Computed values

| Formula | Space group | System | expt. | Method | Remark | Result |
|---|---|---|---|---|---|---|
| scheelite-type YVO4 | I41/a | - | YVO4 (I41/amd): thermal conductivity 8.9 W/(m K) (in the basal plane, 295 K, quasi-one-dimensional flash method), thermal conductivity 9.5 W/(m K) (single crystal, along c, undoped, approximate literature average) | PET-MAD-S 1.6 (machine-learned potential) | - | mean lattice thermal conductivity at 300 K 7.603 W/(m K); lattice thermal conductivity across the c axis at 300 K 8.357 W/(m K); lattice thermal conductivity along the c axis at 300 K 6.093 W/(m K); mean lattice thermal conductivity at 300 K with a single isotope of each element 7.607 W/(m K) |
| HgCdC<sub>4</sub>N<sub>4</sub>Se<sub>2</sub>S<sub>2</sub> | C2, monoclinic | - | - | r2SCAN meta-GGA | - | volume 21.8 Å³/atom |
| Al<sub>2</sub>Ga<sub>5</sub>InP<sub>8</sub> | R3m, rhombohedral | - | - | PET-OMAD-S (machine-learned potential) | - | bulk modulus 77 GPa |
| NbLuMg<sub>2</sub>O<sub>6</sub> | R3, rhombohedral | - | - | r2SCAN50 | - | calculated band gap 8.89 eV |
| K3RbTl4S4 | P3m1 | - | - | DFT-LDA | - | hole mass (harmonic mean over directions) 0.938 m_e; energy of mixing from RbTlS and KTlS in the P3m1 structure 0.673 meV/atom |
| SnScAg<sub>2</sub> | P4/mmm, tetragonal | - | - | PET-OMat-S (machine-learned potential) | - | volume 20.3 Å³/atom |
| ZnSe | P6<sub>4</sub>22, hexagonal | - | ZnSe (F-43m): band gap 2.58 eV (298 K, direct) | DFT-LDA | - | calculated band gap 0.41 eV |
| Ca2N2F | C2/c | -1% biaxial strain in the (001) plane | - | GGA-PBEsol | - | density of states within about 0.2 eV of the Fermi level 0.279 states/eV per atom; energy relative to the unstrained cell 1.152 meV/atom; mean in-plane stress, positive in tension -1.280 GPa |
| Mg4PtCuGe2 | P-6m2 | - | - | GGA-PBEsol | - | bulk modulus 78 GPa |
| YTl2BiSeS3 | Pm | - | - | GGA-PBEsol | - | calculated band gap 0.51 eV |
| B19 IrW | - | - | - | HSE06 hybrid DFT | - | density of states within about 0.2 eV of the Fermi level 0.488 states/eV per atom; mean Fermi velocity 6.473 10⁵ m/s |
| ZrHfTl<sub>2</sub>S<sub>4</sub>Cl<sub>2</sub> | Pm, monoclinic | - | - | r2SCAN+SOC | - | formation energy -1.53 eV/atom |
| Pt<sub>4</sub>LaCa | F-43m, cubic | - | - | r2SCAN meta-GGA | - | formation energy -1.11 eV/atom |
| D019 Co<sub>3</sub>Mo | - | - | volume 11.69 Å³/atom (diffraction) | DFT-LDA | doubtful | volume 10.8 Å³/atom |
| Hf<sub>4</sub>CN<sub>3</sub> | P-3m1, trigonal | - | - | GGA-PBEsol | - | bulk modulus 266 GPa |
| SrF<sub>2</sub> | Pnnm, orthorhombic | - | - | GGA-PBEsol | - | lowest optical phonon at the zone centre (negative if imaginary) 41.54 cm⁻¹ |
| AgAuS2 | C2/m | - | - | DFT-LDA | - | density of states within about 0.2 eV of the Fermi level 0.177 states/eV per atom; mean Fermi velocity 4.769 10⁵ m/s |
| Si | C2/m, monoclinic | -1% uniaxial strain along [100] | - | GGA-PBEsol | - | energy relative to the unstrained cell 0.764 meV/atom; uniaxial stress, positive in tension -1.134 GPa |
| CoSc<sub>3</sub> | P6<sub>3</sub>/mmc, hexagonal | - | - | r2SCAN+rVV10 | - | density of states within about 0.2 eV of the Fermi level 1.426 states/eV per atom |
| In<sub>5</sub>N<sub>2</sub>PAs<sub>2</sub> | Imm2, orthorhombic | - | - | r2SCAN meta-GGA | - | density of states within about 0.4 eV of the Fermi level 0.035 states/eV per atom |
| AlKO<sub>2</sub> | Pna2<sub>1</sub>, orthorhombic | - | AlKO2 (Pbca): volume 14.35 Å³/atom (diffraction) | GGA-PBEsol | - | volume 14.5 Å³/atom |
| InLi<sub>2</sub> | I4/mmm, tetragonal | - | - | OFR2 | - | volume 18.0 Å³/atom |
| Ga<sub>2</sub>V<sub>3</sub>TaC<sub>2</sub> | P3m1, trigonal | - | - | HSE06 hybrid DFT | - | calculated band gap 0.00 eV |
| Ir<sub>4</sub>Sc<sub>2</sub>Mg<sub>2</sub>B | I4/mmm, tetragonal | - | - | GGA-PBEsol | - | density of states within about 0.2 eV of the Fermi level 0.299 states/eV per atom; shear modulus (Hill average) 55.25 GPa; Young's modulus (Hill average) 149.0 GPa; elastic constant C11 292.5 GPa; elastic constant C12 75.39 GPa; elastic constant C13 124.6 GPa |